We ran PBEsol on Sb (Im-3m) and found that its mean atomic volume is 26 Å3/atom. In experiments on Sb (R-3m), the volume is 29.96 Å³/atom (4 K, diffraction).

We ran PET-OMat-S (machine-learned potential) on GdLuTe2 (R-3m, rhombohedral) and found that its mean atomic volume is 29 Å3/atom.

When Rb2HgF4 (I4/mmm) (at 0.5 GPa) is calculated with PET-OMAD-S (machine-learned potential), the mean atomic volume is 20 Å3/atom.

When AlRuBi2O6 (I4/m, tetragonal) is calculated with LDA, the mean atomic volume is 11 Å3/atom.

We ran WC on cubic calcium titanium oxide and found that its mean atomic volume is 11 Å3/atom. Measurements on CaTiO3 (Pnma) find a volume of 11.18 Å³/atom (298 K, diffraction).

We ran MACE-MPA-0 (machine-learned potential) on vacancy-ordered double perovskite cesium hexachlorotellurate (pressurized to 2 GPa) and found that its mean atomic volume is 30 Å3/atom. As measured, Cs2TeCl6 (Fm-3m) at ambient pressure has a volume of 31.69 Å³/atom (diffraction).

We ran rigid-ion Morse (force field) on Ti3ZrO8 (Cm, monoclinic) and found that its mean atomic volume is 12 Å3/atom.

When InCu2ScO4 (C2/m, monoclinic) is calculated with LDA, the mean atomic volume is 13 Å3/atom.

When delta′-niobium mononitride (-2% (11-20) biaxial strain) is calculated with PBE, the mean atomic volume is 10 Å3/atom. In the lab, unstrained NbN (P63/mmc) shows a volume of 10.55 Å³/atom (diffraction).

When Ta2NbTi2C5 (R3m, rhombohedral) (-1% [0001] uniaxial strain) is calculated with MACE-MPA-0 (machine-learned potential), the mean atomic volume is 11 Å3/atom.

When Ba3GeO5 (I4/mcm, tetragonal) is calculated with rigid-ion Morse (force field), the mean atomic volume is 18 Å3/atom.

We ran PET-OMAD-S+D3(BJ) (machine-learned potential) on brookite (titania) (-3% [010] uniaxial strain) and found that its mean atomic volume is 10 Å3/atom. In experiments on unstrained TiO2 (Pbca), the volume is 10.72 Å³/atom (diffraction).

We ran LDA on Zn4S3Se (Pm, monoclinic) (+1.5% [001] uniaxial strain) and found that its mean atomic volume is 19 Å3/atom.

When LaSi2TaO8 (I-4m2, tetragonal) (pressurized to 2.5 GPa) is calculated with r2SCAN, the mean atomic volume is 12 Å3/atom.

We ran GFN1-xTB (tight binding) on indium(III) arsenide (P4/mmm, tetragonal) and found that its mean atomic volume is 22 Å3/atom. Experiment gives InAs (F-43m) a volume of 27.79 Å³/atom (diffraction).

We ran PBE on zinc-blende SnGe and found that its mean atomic volume is 30 Å3/atom.

We ran PBE on Bi4Mg4SrBa (P-3m1, trigonal) (-1.2% [1-100] uniaxial strain) and found that its mean atomic volume is 34 Å3/atom.

When Li2SbNbO6 (R3, rhombohedral) is calculated with revPBE, the mean atomic volume is 11 Å3/atom.

When L10 FePd (P4/mmm) (spins ferromagnetic) is calculated with PBEsol, the mean atomic volume is 13 Å3/atom.

When anti-CdCl2-type cesium monoxide (-2.4% (0001) biaxial strain) is calculated with PBEsol, the mean atomic volume is 33 Å3/atom. In the lab, unstrained Cs2O (R-3m) shows a volume of 33.10 Å³/atom (diffraction).

We ran PET-OMat-S (machine-learned potential) on AgNi2Ti (Fm-3m, cubic) and found that its mean atomic volume is 14 Å3/atom.

We ran PET-OMat-S (machine-learned potential) on Ga4PAs3 (Pc, monoclinic) (+1% (010) biaxial strain) and found that its mean atomic volume is 23 Å3/atom.

When Al3Ga5S8 (P3m1, trigonal) is calculated with LDA, the mean atomic volume is 21 Å3/atom.

When Hg4Sn2S5Te (P3m1) (at 1 GPa) is calculated with r2SCAN, the mean atomic volume is 23 Å3/atom.

We ran SevenNet-l3i5 (machine-learned potential) on rock-salt hafnium mononitride (Fm-3m, cubic) (+1% (001) biaxial strain) and found that its mean atomic volume is 12 Å3/atom. Experimentally, unstrained HfN (Fm-3m) has a volume of 11.53 Å³/atom (diffraction).

We ran rev-vdW-DF2 on palladium ditelluride (P-3m1, trigonal) and found that its mean atomic volume is 25 Å3/atom. Experimentally, PdTe2 (P-3m1) has a volume of 23.90 Å³/atom (113 K, diffraction).

When GaSc (Pm-3m, cubic) is calculated with PBE, the mean atomic volume is 19 Å3/atom. In the lab, GaSc (Cmcm) shows a volume of 19.98 Å³/atom (diffraction).

We ran BLYP on Pd2PtRuSi4 (Pm, monoclinic) and found that its mean atomic volume is 16 Å3/atom.

We ran PET-OMAD-S (machine-learned potential) on AuHf2 (I4/mmm, tetragonal) and found that its mean atomic volume is 20 Å3/atom. Experiment gives AuHf2 (I4/mmm) a volume of 20.19 Å³/atom (diffraction).

When PbSnSSe (Pmm2) is calculated with PBE, the mean atomic volume is 28 Å3/atom.

When Pd3Co5Fe8 (Cmm2, orthorhombic) (+3% (001) biaxial strain) is calculated with EAM (force field) (remark: doubtful: it relaxed to a cell whose proportions differ from the given one's by over 8%), the mean atomic volume is 12 Å3/atom.

When NbNaNCl (P-6m2, hexagonal) is calculated with MACE-MPA-0 (machine-learned potential), the mean atomic volume is 14 Å3/atom.